When CrPt2Rh [P4/mmm] is calculated with r2SCAN, the modulus of elasticity in shear is 124 GPa, the elastic modulus (E) is 316 GPa, the Poisson's ratio is 0.28, the calculated density is 15.8 g/cm^3, the bulk modulus is 237 GPa and the Ranganathan–Ostoja-Starzewski anisotropy index is 0.24.

We ran r2SCAN on Sr2RhInN [P4/mmm] and found that its modulus of elasticity in shear is 23.2 GPa, its elastic modulus (E) is 62.1 GPa, its Poisson's ratio is 0.34, its calculated density is 5.80 g/cm^3, its bulk modulus is 54.7 GPa and its Ranganathan–Ostoja-Starzewski anisotropy index is 17.

When La2CCl [R-3m] is calculated with r2SCAN, the modulus of elasticity in shear is 34.2 GPa, the elastic modulus (E) is 87.9 GPa, the Poisson's ratio is 0.28, the calculated density is 5.70 g/cm^3, the bulk modulus is 67.7 GPa and the Ranganathan–Ostoja-Starzewski anisotropy index is 0.85.

We ran r2SCAN on MnScSe3 [R-3] and found that its modulus of elasticity in shear is 24.3 GPa, its elastic modulus (E) is 64.8 GPa, its Poisson's ratio is 0.34, its calculated density is 4.94 g/cm^3, its bulk modulus is 65.8 GPa and its Ranganathan–Ostoja-Starzewski anisotropy index is 0.33.

We ran r2SCAN on magnesium aluminum oxide [R3m] and found that its modulus of elasticity in shear is 109 GPa, its elastic modulus (E) is 276 GPa, its Poisson's ratio is 0.27, its calculated density is 3.58 g/cm^3, its bulk modulus is 200 GPa and its Ranganathan–Ostoja-Starzewski anisotropy index is 0.98. As measured, MgAl2O4 (cubic, Fd-3m) has a shear modulus of 108.5 GPa. As measured, MgAl2O4 (normal spinel, Fd-3m) has a bulk modulus of 191 GPa (powder). As measured, MgAl2O4 (spinel, Fd-3m) has a Young's modulus of 238 GPa (ceramic, 5% porosity), a Poisson's ratio of 0.26 (polycrystal, 293 K) and a density of 3.6 g/cm³ (298 K).

We ran r2SCAN+rVV10 on Ba4SnTe5 [I4] and found that its modulus of elasticity in shear is 17.2 GPa, its elastic modulus (E) is 43.7 GPa, its Poisson's ratio is 0.27, its calculated density is 5.23 g/cm^3, its bulk modulus is 31.6 GPa and its Ranganathan–Ostoja-Starzewski anisotropy index is 2.2.

When MgMnO7P2 [P-1] is calculated with r2SCAN+U, the modulus of elasticity in shear is 32.0 GPa, the elastic modulus (E) is 78.4 GPa, the Poisson's ratio is 0.22, the calculated density is 3.34 g/cm^3, the bulk modulus is 19.2 GPa and the Ranganathan–Ostoja-Starzewski anisotropy index is 13.

When delta-lanthanum metaborate is calculated with r2SCAN, the modulus of elasticity in shear is 112 GPa, the elastic modulus (E) is 279 GPa, the Poisson's ratio is 0.25, the calculated density is 4.88 g/cm^3, the bulk modulus is 183 GPa and the Ranganathan–Ostoja-Starzewski anisotropy index is 0.23. When LaB3O6 (C2/c) is measured, the density is 4.219 g/cm³ (single crystal, calculated from X-ray cell).